Computed values

alpha-cristobalite SiO₂ by DD-RSH-CAM → calculated band-gap energy 10.73 eV [experimental value: SiO2 (phase not stated): band gap = 9.0 eV (indirect)]
ramsdellite-type TiO₂ by r²SCAN → calculated band-gap energy 2.95 eV [experimental value: TiO2 (TiO2(B)): band gap = 3.0 eV (n-type)]
Au₈TaZr (Cmmm) by LDA → calculated band-gap energy 0.00 eV
LaCrCl2F4 (I4/mmm), +2% biaxial strain in the (001) plane, other dimensions held by HSE → calculated band-gap energy 4.14 eV
TiBr₂Cl (Amm2), +1% biaxial strain in (100), no Poisson relaxation by LDA → calculated band-gap energy 0.20 eV
La4SnTeSe2 (I4/mmm) by HSE → calculated band-gap energy 0.00 eV
ZnCaSb₂ (I4/mmm) by optB88-vdW → calculated band-gap energy 0.00 eV
HI₃ (P2₁/m), at a pressure of 3 GPa by sX-LDA → calculated band-gap energy 0.74 eV
RuCaO₄ (I4₁/amd), (001) in-plane biaxial strain of -3% by r²SCAN → calculated band-gap energy 1.05 eV
LaY3Ag4O4 (I4mm), +1% biaxial strain in the (100) plane by AM05 → calculated band-gap energy 0.00 eV
IrCo₂TiSi₅ (P3m1), (0001) in-plane biaxial strain of +1% by HSE03 → calculated band-gap energy 0.00 eV
Hf3TiAu6 (Amm2) by r²SCAN+rVV10 → calculated band-gap energy 0.00 eV
Ba₃GeSe₄ (P4/mmm), lattice fixed to that of Ba₃GeS₄ by HSE → calculated band-gap energy 1.66 eV
Hg₂Pb₃S₄Te (Imm2) by HSE → calculated band-gap energy 1.29 eV
BiFeTe (P2₁/c) by HSE → calculated band-gap energy 0.70 eV
CaPb₂B₆O₁₂ (R3̄), (0001) in-plane biaxial strain of -2.25% by HSE → calculated band-gap energy 5.49 eV
Sn₄LiNiLa₂ (Amm2), lattice fixed to that of La₂NiLiGe₄ by r²SCAN → calculated band-gap energy 0.00 eV
C₁₂H₈O₂S (C2/c), at a pressure of 0.5 GPa by HSE06+D3 → calculated band-gap energy 3.75 eV
Ga₅Pd (I4/mcm), sheared by +2.25% between the [110] and [001] axes by r²SCAN → calculated band-gap energy 0.00 eV [experimental value: unstrained Ga5Pd (I4/mcm): band gap = 0 eV (a metal, no gap)]
AlNi₁₂P₃ (P4/mmm), (100) in-plane biaxial strain of +1.6% by AM05 → calculated band-gap energy 0.00 eV
CdSnO2 (Pmm2), at 8 GPa by HSE06+D3(BJ) → calculated band-gap energy 0.73 eV
SrMgCdSi2 (P42/mmc) by GGA-PBEsol → calculated band-gap energy 0.00 eV
GaAgSe₂ (R3̄m) by HSE → calculated band-gap energy 0.84 eV [experimental value: GaAgSe2 (chalcopyrite, I-42d): band gap = 1.74 eV (direct)]
CuPt₅P (P4/mmm), (001) in-plane biaxial strain of +1.5% by HSE → calculated band-gap energy 0.00 eV